First-principles data

At the DFT-PBEsol level, trigonal GeSi$_3$ (No. 143) shows a reciprocal of the direction-averaged inverse hole effective mass of 0.207 m₀.
At the DFT-PBEsol level, rhombohedral GaInNAs (No. 160) (+2% biaxial (11$\bar{2}$0) strain at constant perpendicular cell length) (remark: doubtful) shows a total energy per atom referenced to zero strain of 7.085 meV/atom.
According to GLLB-SC, trigonal TiO$_2$ (No. 154) (uniaxially strained by -1.6% along [1$\bar{1}$00]) has a calculated minimum direct band gap of 5.936 eV. In experiments on unstrained TiO2 (anatase, I41/amd), the smallest direct gap is 3.98 eV (experiment quoted from earlier work).
At the DFT (r2SCAN) level, rhombohedral Nb$_2$CGe (No. 166) shows an atomic volume of 14.6 Å3/atom.
According to HSE03, orthorhombic Ti$_2$HfPb$_3$O$_9$ (No. 25) has a calculated E$_{gap}$ of 3.22 eV.
According to DFT (r2SCAN), monoclinic Sn$_3$SiO$_8$ (No. 10) (at 10 GPa) has a reciprocal of the direction-averaged inverse hole effective mass of 1.564 m₀.
According to DFT-PBE, hexagonal SnSe$_2$ (No. 180) has an atomic volume of 43.2 Å3/atom. Experimentally, SnSe2 (P-3m1) has a volume of 25.73 Å³/atom (diffraction).
According to optB86b-vdW, tetragonal PdPtFe$_2$ (No. 123) has an atomic volume of 13.6 Å3/atom.